DFT results

1. W2O5 [Cmmm], +0.5% biaxial strain in the (001) plane: rev-vdW-DF2 unit-cell parameter a 3.971 Å, lattice constant b 12.20 Å, lattice constant c 3.807 Å, volumetric mass density 8.058 g cm⁻³, average nearest-neighbor distance 1.919 Å, shortest bond length from O to its first coordination sphere 1.881 Å
2. Sr2KAsI2 [P-6m2]: DFT (PBE) (remark: doubtful: it includes the strain energy of another functional's geometry) formation energy -1.43 eV/atom
3. C15 LaNi2 [Fd-3m], +0.5% biaxial strain in the (111) plane: DFT (PBE) electronic DOS in a window of about ±0.2 eV centered on the Fermi energy 0.585 states/eV per atom, strain energy per atom 0.364 meV atom⁻¹, average in-plane stress (tensile positive) 0.696 GPa
4. WTiN2 [R-3m], under 6 GPa: r2SCAN meta-GGA volume per atom 9.7 Å³ per atom
5. ZrSe2 [Fm-3m]: PW91 (remark: doubtful: it includes the strain energy of another functional's geometry) energy relative to the P42/nmc phase 60.01 meV atom⁻¹
6. Mo4GdSi2 [P4_2/mnm]: PBE+U formation energy -0.25 eV/atom
7. ordered GaTe0.5Se0.5 [P3m1], P3m1 chemical order, 10% hetero-pairs: PBE+D3(BJ) energy relative to the P3m1 ordering with 40% unlike pairs 0.295 meV atom⁻¹
8. GeBi2In2S7 [P-3m1]: rev-vdW-DF2 volumetric mass density 5.549 g cm⁻³, average nearest-neighbor distance 2.684 Å, unit-cell parameter a 3.915 Å, lattice constant c 21.30 Å, mean first-shell distance at the S site 2.765 Å
9. ZrTaC [P3m1]: SevenNet-l3i5 (machine-learned potential) (remark: without LO-TO splitting) highest Γ-point phonon frequency 575 cm⁻¹
10. ordered Zr0.5Ti0.5Se2 [P2_1/m]: DFT (PBEsol) volumetric mass density 5.940 g cm⁻³, average nearest-neighbor distance 2.605 Å, unit-cell parameter a 6.779 Å, lattice constant b 3.787 Å, lattice constant c 10.44 Å, cell angle beta (conventional cell) 108.3 degrees
11. Hf2ScLaO7 [Immm], C2 chemical order, 67% hetero-pairs: HSE06 hybrid DFT (remark: doubtful: the cells may differ in a second way, such as a distortion that only some of them made, so their differences needn't come from the stated change) calculated bandgap 4.99 eV
12. GdScTe2 [R-3m], +1.6% uniaxial strain along [1-100]: r2SCAN meta-GGA calculated bandgap 0.00 eV
13. Zn6SeSTe4 [P3]: HSE06@PBE calculated bandgap 1.59 eV
14. ordered WGe0.5Si1.5 [Cmmm], under uniaxial strain of -2% in the [100] direction: SevenNet-0 (machine-learned potential) (remark: without LO-TO splitting) highest Γ-point phonon frequency 346 cm⁻¹
15. WC-type NbN [P-6m2], under uniaxial strain of +2% in the [0001] direction: DFT (PBE) electronic DOS in a window of about ±0.2 eV centered on the Fermi energy 0.102 states/eV per atom
16. GaN, (0001)-plane biaxial strain: +2%: GFN1-xTB (tight binding) volume per atom 13.4 Å³ per atom; vs lab value: unstrained GaN (P63mc): volume = 11.52 Å³/atom (diffraction)
17. SbInSeTe2, 2D sheet, constrained to the SbBiSeTe2 lattice: DFT-LDA (remark: doubtful) ionization potential (IP) 5.10 eV
18. rutile ZnF2 [P4_2/mnm], under uniaxial strain of +1.5% in the [001] direction: PET-OMat-S (machine-learned potential) volume per atom 12.3 Å³ per atom; vs lab value: unstrained ZnF2 (P42/mnm): volume = 11.56 Å³/atom (293 K, diffraction)
19. Ge2SiC [P-6m2], at 2 GPa: HSE06 hybrid DFT calculated bandgap 0.00 eV
20. Ti2W2MoS10, sheet, on the lattice of Nb2W2MoS10: optB88-vdW ionization potential (IP) 6.32 eV
21. ZrTi7Co8 [I4/mmm]: DFT (PBE) magnetic moment 0.43 μ_B/atom
22. TiVO4 [Pc]: PET-OMat-S (machine-learned potential) minimum optical phonon frequency ω_min at the Γ point (imaginary modes negative) 29.03 cm⁻¹
23. SnTi2Ba3O9 [Amm2], under uniaxial strain of +0.8% in the [001] direction: DFT (PBE) volume per atom 13.6 Å³ per atom
24. L12 Pb3La: DFT (PBE) electronic DOS in a window of about ±0.2 eV centered on the Fermi energy 0.697 states/eV per atom
25. SnSi2CGe2 [P3m1], under 5 GPa: WC+SOC electronic DOS in a window of about ±0.4 eV centered on the Fermi energy 0.142 states/eV per atom
26. VW3S5Se3 [P3m1]: HSE06 hybrid DFT magnetic moment 0.08 μ_B/atom
27. FeLi3N2 [Ibam]: rSCAN electronic DOS in a window of about ±0.4 eV centered on the Fermi energy 0.391 states/eV per atom, spin polarization near the Fermi level 44.98 %, maximum spin magnetic moment on a single atom 1.960 Bohr magnetons
28. Fe7Co3Pd3Ni [P4mm], +3.6% biaxial strain in the (001) plane, other dimensions held: DFT (PBE) (remark: doubtful: the average over energy may be far from the value at the Fermi level itself, and can even change the other way) electronic DOS in a window of about ±0.4 eV centered on the Fermi energy 0.962 states/eV per atom, spin polarization near the Fermi level -68.87 %
29. Hg2Mg2SeTe3 [Fmm2]: PET-OMAD-S (machine-learned potential) (remark: without LO-TO splitting) highest Γ-point phonon frequency 267 cm⁻¹
30. Co3Mn5 [I4/mmm]: DFT (PBEsol) calculated bandgap 0.00 eV
31. ZnHgCdSe3 [P3m1], constrained to the CdHgZnS3 lattice: HSE06 hybrid DFT calculated bandgap 1.17 eV
32. Mo2TiHfSi8 [Pm]: DFT (PBEsol) electronic DOS in a window of about ±0.4 eV centered on the Fermi energy 0.414 states/eV per atom